Calculated properties

According to LDA, CuPt-type GaInP₂ (-1.5% biaxial strain in the (0001) plane) has a volume of 21.8 Å³ per atom.
At the LDA (VWN) level, BrCsGeI₂ [Pmmm, #47] shows a calculated band gap of 1.35 eV.
At the SevenNet-l3i5 (machine-learned potential) level, Cr₃Fe₃Ir₂ [P-6m2, #187] shows a bulk modulus of 171 GPa.
According to MACE-MPA-0 (machine-learned potential), C₄Ti₃Zr₃ [P3m1, #156] has a lowest optical phonon at the zone centre (negative if imaginary) of -43.23 cm⁻¹.
At the LDA level, Ga4Te2SeS [P3m1] shows a calculated smallest direct gap of 0.269 eV.
According to PET-OMat-S (machine-learned potential), Co₉Ni₂Pt [P4/mmm, #123] (+3% biaxial strain in the (001) plane) has a volume of 11.5 Å³ per atom.
According to PBE+U, CdCo₂GeO₅ [P4/nmm, #129] has an energy of formation of -1.50 eV per atom.
At the r2SCAN level, N₂OSiZr [Cc, #9] shows a density of 3.526 g/cm³, a mean distance to the nearest neighbour of 1.727 Å, a lattice constant a of 10.10 Å, a lattice constant b of 5.701 Å, a lattice constant c of 5.346 Å and a β of the conventional cell of 91.12 °.
According to PBE, N₇NbTi₄Zr₂ [R-3m, #166] (at 3 GPa) has a density of states within about 0.4 eV of the Fermi level of 0.405 states/eV per atom.
At the CHGNet 0.3.0 (machine-learned potential) level, cubic BZO [Pm-3m, #221] shows a shear modulus (Hill average) of 69.09 GPa, a Young's modulus (Hill average) of 179.6 GPa, an elastic constant C11 of 282.1 GPa, an elastic constant C12 of 82.79 GPa, an elastic constant C44 of 53.87 GPa and a Poisson's ratio (Hill average) of 0.299. Experimentally, it has a shear modulus of 103 GPa (cubic perovskite), a Young's modulus of 243 GPa and a Poisson's ratio of 0.237 (polycrystal, 96% dense, 298 K).
At the r2SCAN level, cubic CsGeBr3 [Pm-3m] shows a bulk modulus of 26 GPa.
At the MEAM (force field) level, CoMn [P-6m2, #187] (+3% uniaxial strain along [0001]) shows a volume of 11.6 Å³ per atom.
At the PBEsol level, LiMgP [Pnma, #62] shows a volume of 17.9 Å³ per atom.
At the r2SCAN level, HfN₂Ti [P4/mmm, #123] (on the lattice of HfZrN2) shows a density of states within about 0.2 eV of the Fermi level of 0.470 states/eV per atom, a mean Fermi velocity of 6.660 10⁵ m/s, a shear modulus (Hill average) of 137.4 GPa, a Young's modulus (Hill average) of 329.4 GPa, an elastic constant C11 of 377.2 GPa and an elastic constant C12 of 88.98 GPa.
At the PBE level, ZrSi₂ (zirconium disilicide) [I4/mmm, #139] (remark: without LO-TO splitting) shows a top optical phonon of 278 cm⁻¹.
According to r2SCAN, HgLi₂SiTe₄ [I-42m, #121] has a density of 5.115 g/cm³, a mean distance to the nearest neighbour of 2.619 Å, a lattice constant a of 6.226 Å, a lattice constant c of 12.61 Å and a mean distance from the Li site to its 4 nearest neighbours of 2.724 Å.